[PBE] TaNb₂Ru₉ (space group P4/mmm, tetragonal), [110] axis strained uniaxially by -0.8%: mean transverse strain = 0.225 %
[PET-MAD-S 1.6+D3(BJ) (machine-learned potential)] InGa₃S₄ (space group P3m1, trigonal): lowest optical phonon at the zone centre (negative if imaginary) = 23.38 cm⁻¹
[AM05] CoCuGeSi (space group Pmc2₁, orthorhombic), [010] axis strained uniaxially by -2.4%: density of states within about 0.2 eV of the Fermi level = 0.295 states/eV per atom, energy relative to the unstrained cell = 3.054 meV/atom, uniaxial stress, positive in tension = -2.925 GPa
[SevenNet-l3i5 (machine-learned potential)] Ta₂Al₃C₄ (space group P6₃/mmc, hexagonal): elastic constant C44 = 72.14 GPa, Poisson's ratio (Hill average) = 0.360, longitudinal speed of sound in a polycrystal = 6.036 km/s, transverse speed of sound in a polycrystal = 2.824 km/s, elastic Debye temperature = 421.3 K
[PBEsol] Zr₂NbV₂Re (space group C2/m, monoclinic), (010)-plane biaxial strain: -3%: volume = 17 Å³ per atom
[LDA] Zr₂SnPtSe₈, 2D form, uniaxial strain of -1.6% parallel to the shortest primitive vector: energy relative to the unstrained cell = 1.593 meV/atom, uniaxial stress, positive in tension = -0.733 N/m
[PBEsol] AgYO₂ (space group P6₃/mmc, hexagonal), (112̄0)-plane biaxial strain: -1.5%: volume = 16 Å³ per atom
[PBE+U] K₂TaNbO₆ (space group R3m, rhombohedral): volume = 13 Å³ per atom
[PBEsol] Mn₂SSe (space group P6̄m2, hexagonal) (remark: without LO-TO splitting): highest zone-center phonon = 276 cm⁻¹
[PBE] SnSi₃C₂Ge₂ (space group Cm, monoclinic), (001) plane strained biaxially by +1%, remaining dimensions unchanged: density of states within about 0.2 eV of the Fermi level = 0.068 states/eV per atom, energy relative to the unstrained cell = 2.226 meV/atom, mean in-plane stress, positive in tension = 2.198 GPa
[PBEsol] cooperite (platinum monosulfide), (100)-plane biaxial strain: +1.5%: energy relative to the unstrained cell = 7.562 meV/atom, mean in-plane stress, positive in tension = 4.379 GPa
[r2SCAN] Sr₂TaSnO₆ (space group P4/mmm, tetragonal), pressure: 5 GPa: lattice constant a = 5.705 Å, lattice constant c = 4.022 Å, density = 7.240 g/cm³, mean distance to the nearest neighbour = 2.178 Å
[r2SCAN] SrCaTi2O6 (space group I-42m), +1% uniaxial strain along [110]: mean transverse strain = -0.215 %
[GW (G₀W₀@PBE)] cubic KCdF3 (space group Pm-3m), at 3 GPa: calculated smallest direct gap = 8.284 eV
[HSEsol] FeBiSbTe₄, 2D form (remark: doubtful: this k-mesh is coarse for a metal): work function = 4.6 eV
[PBEsol] W₇Mo (space group P4̄m2, tetragonal), [110] axis strained uniaxially by +1%: energy relative to the unstrained cell = 1.569 meV/atom, uniaxial stress, positive in tension = 3.091 GPa
[LDA] cubic strontium cobaltite: magnetic moment = 0.5 μB per atom; vs measured: saturation moment per atom = 0.5 μB (cubic perovskite)
[r2SCAN+D3(BJ)-ATM] K₃TaO₈ (space group I4̄2m, tetragonal), (001)-plane biaxial strain: -0.75% (remark: without LO-TO splitting): highest zone-center phonon = 906 cm⁻¹; vs measured: unstrained K3TaO8 (I-42m): highest zone-centre phonon = 833 cm⁻¹ (powder, room-temperature Raman)
[PBE] TaMo₃N₄ (space group R3̄m, rhombohedral): volume = 10 Å³ per atom
[AM05] TiO2 (space group Fd-3m): calculated band gap = 3.3 eV; vs measured: TiO2 (TiO2(B)): band gap = 3.0 eV (n-type)
[r2SCAN] thallium gallium telluride (space group R3̄m, rhombohedral): calculated band gap = 0.0 eV; vs measured: TlGaTe2 (I4/mcm): band gap = 1.2 eV (indirect)
[LDA] AlV (space group P6̄m2, hexagonal), (0001)-plane biaxial strain: -0.75%: density of states within about 0.2 eV of the Fermi level = 0.678 states/eV per atom, energy relative to the unstrained cell = 1.706 meV/atom, mean in-plane stress, positive in tension = -2.824 GPa
[PBEsol] Ba₂MnVO₆ (space group Pmm2, orthorhombic), (001)-plane biaxial strain: -3%: density of states within about 0.2 eV of the Fermi level = 0.234 states/eV per atom, spin polarisation near the Fermi level = -18.78 %, largest spin moment on one atom = 2.567 μB, mean in-plane stress, positive in tension = -9.707 GPa
[PBE] TiVO4, sheet (remark: doubtful): magnetic moment = 0.2 μB per atom
[PW91] MoSiC₂ (space group P6₃mc, hexagonal), pressure: 5 GPa: calculated band gap = 0.0 eV
[RPBE] Zr₃O (space group P6₃22, hexagonal): density of states within about 0.2 eV of the Fermi level = 0.707 states/eV per atom
[r2SCAN] CdZnSe₂ (space group R3m, rhombohedral): bulk modulus = 57 GPa
[PET-OMAD-S (machine-learned potential)] Nb2Mo (space group Fmmm): bulk modulus = 179 GPa
[PBEsol] MgInTe2I (space group P2/m), on the lattice of MgInSe2I: density of states within about 0.2 eV of the Fermi level = 0.224 states/eV per atom
[PBE] FeCoPtNi (space group Pmmm, orthorhombic), (001)-plane biaxial strain: +1%: volume = 13 Å³ per atom
[LDA] cuprite (dicopper oxide): elastic constant C11 = 135.2 GPa, elastic constant C12 = 136.8 GPa, elastic constant C44 = -11.30 GPa; vs measured: C11 = 121 GPa (cuprite, simple cubic, quoted earlier experiment), C12 = 100.3 GPa (pulse-echo), C44 = 12.14 GPa (293 K, ultrasonic pulse echo)
[GFN1-xTB (tight binding)] titanium mononitride (space group Fm3̄m, cubic), pressure: 9 GPa: bulk modulus = 268 GPa; vs measured: TiN (Fm-3m) at ambient pressure: bulk modulus = 292 GPa